Calculated properties

crystal & symmetry & system & method & volume per atom [Å³ per atom] & lab value \\
\hline
B1 CaSe & - & -3% biaxial strain in the (001) plane & DFT (PBEsol) & 24.0 & - \\
InAl2P2As & P3m1 & - & DFT (PBEsol) & 22.8 & - \\
MgAg2Zn & Fm-3m & - & DFT-LDA & 15.5 & volume 16.78 Å³/atom (diffraction) \\
Ag & Fm-3m & - & AM05 & 16.6 & volume 17.05 Å³/atom (293 K, diffraction) \\